Calculated properties

## BaO₃Sn (No. 14)
r2SCAN results
formation energy: -2.35 eV per atom

## Rh₅Si₂Y₃ (No. 127)
r2SCAN results
formation energy: -1.04 eV per atom

## AuBr₂Cl₃Rb₆ (No. 12)
r2SCAN+rVV10 results
formation energy: -1.82 eV per atom

## Hf3Co2Zn (P4/mmm)
r2SCAN results
formation energy: -0.34 eV per atom

## B₂Co₈LaY (No. 191)
r2SCAN results
formation energy: -0.15 eV per atom

## ordered Sr₀.₅Ca₀.₅GaSn (No. 194)
r2SCAN results
formation energy: -0.64 eV per atom

## FeNa₂O₄Rh (No. 10)
r2SCAN+U results
formation energy: -1.61 eV per atom

## AlMo₂Si₃ (No. 1)
r2SCAN results
formation energy: -0.45 eV per atom

## CaLa₂MgO (No. 123)
r2SCAN+rVV10 results
formation energy: -1.28 eV per atom

## Ag₃Au₁₂Ti (No. 123)
r2SCAN results
formation energy: -0.10 eV per atom

## MgNaO₄P (No. 62)
r2SCAN results
formation energy: -2.71 eV per atom

## CrSbTi (No. 62)
r2SCAN results
formation energy: -0.26 eV per atom

## Ba2Ir3PdSn4 (P-4m2)
r2SCAN results
formation energy: -0.55 eV per atom

## Li₂NpPbSe₄ (No. 10)
r2SCAN results
formation energy: -1.31 eV per atom

## AgF₄NaZn (No. 74)
r2SCAN results
formation energy: -2.26 eV per atom

## O₅Sb₂ (No. 55)
r2SCAN results
formation energy: -1.35 eV per atom
experiment: O5Sb2 (C2/c): formation enthalpy -971.9 kJ/mol (298 K, Barin thermochemical tables)